DFT results

With rev-vdW-DF2, we obtain for TaPt3 [P21/m] a lattice constant a of 4.903 Å, a lattice constant b of 5.573 Å, a lattice constant c of 9.342 Å and a cell angle β of 100.62 degrees.
With HISS, we obtain for Pr3Ga3Ge2O10S3 [P-62c] (r²SCAN-relaxed geometry) (remark: 4f levels left out) a calculated band gap of 5.27 eV.
With CAM-B3LYP, we obtain for K2Mn(SO4)2·2H2O [P-1] (structure optimized with r2SCAN+U) a calculated least direct gap of 9.18 eV.
Calculations on chalcopyrite CdSnAs2 [I-42d] with HSE06+D3 yield a volume of 27.2 Å³ per atom.
Measurements on CdS (F-43m) find a formation enthalpy of -148 kJ/mol (give or take 0.022, at 298 K, by oxide melt solution calorimetry). With optB88-vdW, we obtain for zinc-blende CdS a formation energy of -0.68 eV per atom.
When LiMnPO4 (Pnma) is measured, a = 10.419, b = 6.088, c = 4.73 Å (150 K, four-circle X-ray diffraction, on the paper's own axes). With PBE, we obtain for LiMnPO4 [Pnma] a lattice constant a of 10.533 Å, a lattice constant b of 6.141 Å and a lattice constant c of 4.781 Å.
With G0W0@r2SCAN, we obtain for LaSbS2Br2 [P21/c] (r2SCAN+rVV10 optimized structure) a calculated least direct gap of 3.58 eV.
Experiment gives IrSe2 (Pnma) a = 20.94, b = 3.74, c = 5.93 Å (diffraction, on the paper's own axes). With revPBE, we obtain for the iridium selenide IrSe2 [Pnma] a lattice constant a of 21.372 Å, a lattice constant b of 3.816 Å and a lattice constant c of 6.048 Å.
Calculations on FeSb2O4 [P42/mbc] with HSE06 yield a calculated least direct gap of 2.05 eV.
Calculations on K2Ca(CO3)2 [R-3m] with r2SCAN0 yield an elastic constant C33 of 56.4 GPa, an elastic constant C44 of 14.8 GPa and an elastic constant C66 of 45.5 GPa.
In the lab, MgS (F-43m) shows a = 5.62 Å (zincblende). Calculations on zinc-blende MgS with HSEsol yield a lattice constant a of 5.634 Å.
In the lab, Ba3GeS5 (Pnma) shows a band gap of 3.0 eV (orthorhombic, single crystal). Calculations on Ba3GeS5 [Pnma] (on the r2SCAN+rVV10 structure) with G0W0@PBE yield a calculated least direct gap of 3.67 eV.
As measured, CoCl2 (R-3m) has a formation enthalpy of -313 kJ/mol (298 K, assessed thermochemical data). With LDA, we obtain for CdCl2-type CoCl2 a formation energy of -0.67 eV per atom.
Calculations on MoPt2-type VPt2 with optB86b-vdW yield a spin moment of V of 0.00 μB.
Calculations on the europium gold antimonide EuAuSb [P63/mmc] with r2SCAN+rVV10, corrected for spin-orbit coupling yield a formation energy of -0.99 eV per atom.
In experiments on AgGaS2 (I-42d), the band gap is 2.7 eV. Calculations on chalcopyrite AgGaS2 [I-42d] with optB86b-vdW yield a calculated least direct gap of 0.94 eV.
When HfPd3 (P63/mmc) is measured, a = 5.593, c = 9.193 Å (D0_24). With LDA, we obtain for D024 HfPd3 a lattice constant a of 5.537 Å and a lattice constant c of 9.083 Å.
Calculations on half-Heusler TiPtSn [F-43m] with HSE06 yield a formation energy of -0.97 eV per atom.
When Cs3Sb2Br9 (P-3m1) is measured, the band gap is 2.36 eV (trigonal). Calculations on Cs3Sb2Br9 [P-3m1] (r2SCAN+rVV10 optimized structure) with TASK yield a calculated band gap of 2.59 eV.
Measurements on BaHo2CuO5 (Pnma) find a = 12.182, b = 5.663, c = 7.134 Å (diffraction, on the paper's own axes). With PBEsol, we obtain for green phase BaHo2CuO5 a lattice constant a of 12.025 Å, a lattice constant b of 5.598 Å and a lattice constant c of 7.063 Å.
Experiment gives KHF2 (I4/mcm) a = 5.67, c = 6.81 Å (diffraction). With PBE, we obtain for tetragonal KHF2 a lattice constant a of 5.750 Å and a lattice constant c of 6.928 Å.
Experimentally, RbCaF3 (Pm-3m) has a bulk modulus of 50.33 GPa (cubic perovskite, 298 K, adiabatic, from single-crystal elastic constants, ultrasonic pulse). Calculations on cubic RbCaF3 with HSEsol yield a bulk modulus of 55 GPa.
Calculations on columbite MnNb2O6 with r2SCAN+D4 yield a spin moment of Mn of 4.10 μB.
As measured, CeCoIn5 (P4/mmm) has a bulk modulus of 78.2 GPa (tetragonal HoCoGa5 type, powder, 295 K, high-pressure x-ray diffraction). With PBE+D3, we obtain for intermetallic CeCoIn5 [P4/mmm] a bulk modulus of 74 GPa.